Calculated properties

| Compound | Symmetry | lab value | Functional | Remark | Result |
|---|---|---|---|---|---|
| A15 Mo3Ge | Pm-3n, cubic | Debye temperature 510 K (polycrystal, calorimetric, low-temperature specific heat) | DFT (PBEsol) | - | ν (Hill average) 0.287; polycrystalline longitudinal sound velocity 6.513 km/s; polycrystalline shear wave velocity 3.559 km/s; Debye temperature derived from elastic moduli 481.1 K |
| MgScInSi | Pmmm, orthorhombic | - | DFT (PBEsol) | - | ν (Hill average) 0.280; polycrystalline longitudinal sound velocity 5.111 km/s; polycrystalline shear wave velocity 2.824 km/s; Debye temperature derived from elastic moduli 350.9 K |
| Cd2HfO4 | C2/m, monoclinic | - | DFT (PBEsol) | doubtful: two programs disagree under PBEsol | ν (Hill average) 0.314; polycrystalline longitudinal sound velocity 3.943 km/s; polycrystalline shear wave velocity 2.054 km/s; Debye temperature derived from elastic moduli 287.8 K |
| BaSiF6 | Fm-3m | - | PBEsol+D3 | - | ν (Hill average) 0.361 |
| Ba2AlTaO6 | Fm-3m | - | r2SCAN meta-GGA | - | ν (Hill average) 0.252; polycrystalline longitudinal sound velocity 6.503 km/s; polycrystalline shear wave velocity 3.744 km/s; Debye temperature derived from elastic moduli 530.7 K |
| ZnSiO3 | Pm-3m | - | DFT-LDA | - | ν (Hill average) 0.301; polycrystalline longitudinal sound velocity 8.831 km/s; polycrystalline shear wave velocity 4.707 km/s; Debye temperature derived from elastic moduli 768.7 K |
| K2YO6I | Fm-3m | - | rVV10 | - | ν (Hill average) 0.237; polycrystalline longitudinal sound velocity 6.938 km/s; polycrystalline shear wave velocity 4.075 km/s; Debye temperature derived from elastic moduli 552.8 K |
| LaO | Fm-3m | Debye temperature 305 K (polycrystal, calorimetric, normal-state heat capacity) | DFT (PBEsol) | - | ν (Hill average) 0.284; polycrystalline longitudinal sound velocity 5.507 km/s; polycrystalline shear wave velocity 3.023 km/s; Debye temperature derived from elastic moduli 394.1 K |